[MACE-MPA-0+D3(BJ) (machine-learned potential)] hexagonal carbon dioxide in P6_222, under an applied pressure of 3 GPa: average volume per atom = 8.4 Å³ per atom; vs measured: CO2 (Pa-3) at ambient pressure: volume = 14.82 Å³/atom (150 K, diffraction)
[PBEsol] Na4Br3Cl in Pm-3m, at 0.5 GPa: lattice parameter a = 5.820 Å, D_calc = 3.092 g/cm^3, average nearest-neighbor distance = 2.910 Å, shortest Na–neighbor distance in the first coordination shell = 2.910 Å, largest Na–ligand distance in the first coordination shell = 2.910 Å, (V − V_0)/V_0 = -2.104 %
[LDA] PbSnBr4 in R-3m: single-crystal elastic constant C33 = 24.79 GPa, single-crystal elastic constant C44 = 9.49 GPa, Poisson's ratio ν_H in the Hill approximation = 0.314
[HSE06] monoclinic ClH2Li2Sb in Pm, under an applied pressure of 2.5 GPa: calculated E_g (direct) = 1.312 eV
[PET-OMAD-S (machine-learned potential)] hexagonal lithium hydride in P6_3/mmc: isotropic shear modulus μ (Hill approximation) = 14.49 GPa, Hill-averaged Young's modulus = 37.20 GPa, Poisson's ratio ν_H in the Hill approximation = 0.283; vs measured: LiH (Fm-3m): shear modulus = 35.6 GPa (powder, ultrasonic pulse-echo), Young's modulus = 78.1 GPa (polycrystal, 298 K, 6Li isotope, ultrasound), Poisson's ratio = 0.089 (polycrystal, 298 K, 7Li isotope, Voigt average of single-crystal constants, ultrasound)
[PBE] cubic perovskite NbO3Sr: Poisson's ratio ν_H in the Hill approximation = 0.290, polycrystalline longitudinal sound velocity = 7.105 km s⁻¹, polycrystalline transverse sound velocity = 3.863 km s⁻¹, elastic-constant Debye temperature T_D = 540.9 K
[MACE-MPA-0 (machine-learned potential)] tetragonal AuCaNiP2 in I-4m2: formation energy per atom = -0.55 eV atom⁻¹
[SCAN] B3 titanium nitride: N(E) within ~0.2 eV of E_F = 0.373 states/eV per atom, avg. Fermi velocity v_F = 5.709 10⁵ m/s, energy difference ΔE vs. the rock salt (B1) structure = 298.5 meV per atom
[HSEsol] orthorhombic chromium tantalate in Pmn2_1: calculated band gap = 1.99 eV; vs measured: CrTaO4 (alloy, P42/mnm): band gap = 2.82 eV (UV-vis diffuse reflectance)
[LDA] hexagonal S4SnW in P-6m2: average volume per atom = 19.0 Å³ per atom
[PET-MAD-S 1.6+D3(BJ) (machine-learned potential)] monoclinic AgF4Li in P2_1/c, ε_[100] = +4.5%, uniaxial: energy relative to the unstrained structure = 5.135 meV per atom, uniaxial stress (+ tensile, − compressive) = 2.536 GPa
[PBE] fluorite-type Al2Cu in Fm-3m, -3% biaxial strain in the (001) plane (remark: without LO-TO splitting): maximum zone-center phonon frequency (no LO-TO splitting) = 319 cm⁻¹
[r²SCAN] tetragonal MgPbS2 in P4/mmm: average volume per atom = 22.8 Å³ per atom
[revTPSS] monoclinic AuBr3Rb in C2/m (remark: doubtful: it includes the strain energy of another functional's geometry): formation energy per atom = -0.90 eV atom⁻¹
[PBEsol+D3] tetragonal Au2KNaO2Rb4 in P4/mmm, under biaxial strain of -3% in the (001) plane: energy relative to the unstrained structure = 9.589 meV per atom, average in-plane stress (tensile positive) = -1.941 GPa
[HSE06] orthorhombic N3Th2Zn in Immm: calculated band gap = 0.00 eV
[PBE+U] rhombohedral LiMg2Mn3O8 in R3m: N(E) within ~0.4 eV of E_F = 0.187 states/eV per atom, spin polarisation near the Fermi level = 100 %, maximum atom-resolved spin moment = 3.377 μ_B
[SevenNet-0 (machine-learned potential)] hexagonal Ba2MnS3 in P-6 (remark: doubtful: it relaxed to a cell whose proportions differ from the given one's by over 8%): formation energy per atom = -1.39 eV atom⁻¹
[PBE0@PBE] cubic potassium hexabromostannate in Fm-3m, +1.6% biaxial strain in (001), no Poisson relaxation: calculated band gap = 3.05 eV
[BLYP] tetragonal ordered MgTe0.5S0.5 in P-4m2: calculated E_g (direct) = 1.843 eV
[optB88-vdW] PtCu2Al in R3m: N(E) within ~0.2 eV of E_F = 0.247 states/eV per atom
[r²SCAN] cubic calcium zirconate, fixed SrZrO3 cell: calculated E_g (direct) = 4.199 eV
[HSE06@PBE] γ-tin nitride: calculated band gap = 1.55 eV; vs measured: band gap = 1.6 eV (γ, spinel, direct, approximate)
[vdW-DF-C09] monoclinic NbO10Sb2Ta in Pm, under biaxial strain of +1.2% in the (001) plane: conduction-band effective mass = 0.39 m0
[r²SCAN0] tetragonal CsF6ScTl2 in I4/m, under an applied pressure of 4 GPa: calculated band gap = 6.04 eV
[optB86b-vdW] cubic Cu3KS4V in P-43m: N(E) within ~0.2 eV of E_F = 0.470 states/eV per atom, spin polarisation near the Fermi level = 99.99 %, maximum atom-resolved spin moment = 0.928 μ_B
[LDA] ZrSi2NbN4 in Cmmm: N(E) within ~0.2 eV of E_F = 0.391 states/eV per atom
[LDA] hexagonal Pb3Zn in P6_3/mmc: N(E) within ~0.2 eV of E_F = 0.470 states/eV per atom
[PBEsol] monoclinic MnS2Zn in Cm: magnetic moment = 0.00 μB per atom
[PBE] niobium disulfide, two-dimensional crystal: vacuum work function = 5.31 eV
[HSE06] BaTiO3 in Pm-3m, on the lattice of SrTiO3: calculated band gap = 3.32 eV; vs measured: unstrained BaTiO3 (Pm-3m): band gap = 3.41 eV (thermal gap from high-temperature equilibrium conductivity (above 600 C), conductivity minimum vs PO2)
[LDA] Ag2Cu7Sn2Sb in P3m1: N(E) within ~0.4 eV of E_F = 0.246 states/eV per atom